Calculated properties

Crystal, Symmetry, System, measured, Functional, Remark, Result
BeCdO₂, No. 156, at the lattice parameters of BeZnO₂, -, PBE, -, calculated min. direct gap 1.170 eV
ordered W₀.₃₇₅Mo₀.₆₂₅, No. 5, -1.2% (001) biaxial strain, -, PBEsol, doubtful, E_strain 7.730 meV/atom
Sb₂FeGaO₆, No. 146, -4.5% (0001) biaxial strain, -, PBE, -, cell volume per atom 12 A^3/atom
wurtzite AlAs, -, -, AlAs (F-43m): volume = 22.67 Å³/atom (diffraction), PBE, -, cell volume per atom 24 A^3/atom
CoIr₂Si₆, No. 164, -, -, MACE-MPA-0 (machine-learned potential), -, cell volume per atom 15 A^3/atom
Fe₆CoPt, No. 38, -, -, PBEsol, -, magnetic moment per atom 2.3 Bohr magnetons per atom
T-phase BiFeO₃, -, at the lattice parameters of BiRuO₃, "BiFeO3 (perovskite): saturation moment per atom = 0.01 μB (in a saturating field, 5 K, weak ferromagnetism of canted antiferromagnet, epitaxial film, SQUID magnetometry)", LAK, -, magnetic moment per atom 1.0 Bohr magnetons per atom
Ti₃TaSi₈, No. 21, -, -, PET-OMat-S (machine-learned potential), -, E_form -0.5 eV per atom
Al, -, -, "C44 = 28.2 GPa (fcc, single crystal), Poisson's ratio = 0.34 (face-centered cubic), longitudinal speed of sound = 6300 m/s (typical value), transverse speed of sound = 3111 m/s (isotropic, derived from tabulated elastic moduli), Debye temperature = 428 K (referred to 0 K)", PBE, -, elastic stiffness constant C44 35.08 GPa; Poisson's ratio νH in the Hill approximation 0.323; longitudinal wave velocity of the polycrystalline aggregate 6.668 km s⁻¹; transverse acoustic velocity vT in polycrystalline form 3.408 km s⁻¹; θD from elastic constants 446.4 K
Sn₂PbSi, No. 115, -, -, LDA, -, average DOS within approximately ±0.2 eV of the Fermi level 0.111 states/eV per atom; modulus of rigidity (Hill average) 27.80 GPa; VRH-averaged elastic modulus E 70.26 GPa; elastic stiffness constant C11 90.87 GPa; elastic stiffness constant C12 22.92 GPa; elastic stiffness constant C13 35.49 GPa
c-BAs, -, -, volume = 13.63 Å³/atom (diffraction), r2SCAN, -, cell volume per atom 14 A^3/atom
Cd4Pb2S3Se3, P3m1, -, -, MACE-MPA-0 (machine-learned potential), -, cell volume per atom 31 A^3/atom
Pb₃ZrTi₂O₉, No. 6, "uniaxial [010] strain of -1.5%, laterally clamped", -, HSE06, -, calculated min. direct gap 3.521 eV
SiP, -, "two-dimensional structure, under an in-plane biaxial strain of +2%", -, LAK, -, calculated min. direct gap 2.095 eV
BaSrZrTiO6, Pmm2, "+1.5% uniaxial strain along [001], other dimensions held", -, MACE-MPA-0 (machine-learned potential), -, E_strain 1.400 meV/atom; stress along the uniaxial loading direction (positive for tension) 2.005 GPa
CaZrO₂Se, No. 123, -, -, PBE, -, elastic stiffness constant C33 139.1 GPa; elastic stiffness constant C44 29.06 GPa; Poisson's ratio νH in the Hill approximation 0.263; longitudinal wave velocity of the polycrystalline aggregate 6.449 km s⁻¹; transverse acoustic velocity vT in polycrystalline form 3.660 km s⁻¹; θD from elastic constants 455.0 K
Mg2CdZnS4, P4/mmm, -, -, r2SCAN+rVV10, doubtful, average DOS within approximately ±0.2 eV of the Fermi level 0.019 states/eV per atom
LiAgF₂, No. 31, -, -, SevenNet-0+D3(BJ) (machine-learned potential), doubtful: it relaxed to a cell whose proportions differ from the given one's by over 8%, energy relative to the I4̄2d phase -9.31 meV/atom
SnGe, F-43m, at 6 GPa, -, LDA, -, cell volume per atom 26 A^3/atom
Ti4IrNi3Si4, Pm, -, -, r2SCAN, -, cell volume per atom 13 A^3/atom
ZnTe, -, 4 GPa, "ZnTe (zinc blende, F-43m) at ambient pressure: highest zone-centre phonon = 177 cm⁻¹ (single crystal, 300 K, off-resonance Raman)", PBE, without LO-TO splitting, maximum zone-center phonon frequency (no LO-TO splitting) 192 cm⁻¹
ordered Hf₀.₇₅Zr₀.₂₅O₂, No. 38, -, -, LDA, -, effective mass of electrons 0.82 m0
Sr₂NiWS₆, No. 225, -, -, PBE, -, density ρ 4.829 g cm⁻³; average nearest-neighbour interatomic distance 2.540 angstrom; cell parameter a 9.432 angstrom; average distance from the Ni site to its 6 nearest neighbors 2.335 angstrom
Cs₂SnBr₆, No. 225, at the lattice parameters of Cs₂SnI₆, -, HSEsol, -, calculated min. direct gap 2.791 eV
Cs2GeSe3, C2/m, -, -, PBEsol, -, cell volume per atom 37 A^3/atom
As₂CoAlO₆, No. 25, -, -, LDA, -, largest single-site spin moment (m_max) 2.797 μB
Cu₂CoSnS₄, No. 42, -, -, SCAN, -, largest single-site spin moment (m_max) 2.214 μB
CdCu₂, No. 139, -, CdCu2 (P63/mmc): density = 9.01 g/cm³, PBE, -, density ρ 8.916 g cm⁻³; average nearest-neighbour interatomic distance 2.601 angstrom; cell parameter a 3.076 angstrom; c-axis lattice parameter 9.429 angstrom; average distance from the Cd site to its 14 nearest neighbors 2.893 angstrom
Mn₂GaAl₂Ge, No. 99, +0.8% (001) biaxial strain, -, MACE-MPA-0 (machine-learned potential), -, cell volume per atom 15 A^3/atom
24R-SiC, -, -, "SiC (cubic, F-43m): smallest direct gap = 6.0 eV (300 K)", vdW-DF, -, calculated min. direct gap 3.112 eV
ordered W₀.₅Mo₀.₅S₂, -, "two-dimensional structure, under an in-plane biaxial strain of +1.5%", -, r2SCAN, -, calculated min. direct gap 1.657 eV
ZnSiN2, P3m1, -, -, SevenNet-l3i5 (machine-learned potential), -, cell volume per atom 11 A^3/atom